Calculated properties

Q: What does r2SCAN+U give for cubic perovskite SrVO$_{3}$?
A: The formation energy is -2.94 eV/atom.

Q: What does rev-vdW-DF2 give for La$_{2}$PI$_{2}$ (P-3m1, No. 164)?
A: The volume is 34.9 Å³/atom.

Task: estimate the HSE06 hybrid DFT result for TeO2 (P212121).
Answer: computed least direct gap 4.41 eV
Measurements on TeO2 (alpha-TeO2 (paratellurite), P41212) find a smallest direct gap of 3.79 eV (powder, diffuse reflectance spectroscopy).

Task: estimate the r2SCAN+D4 result for a (100)-oriented surface of Sb$_{4}$O$_{5}$I$_{2}$ (P2$_{1}$/c, No. 14).
Answer: surface energy 0.21 J/m2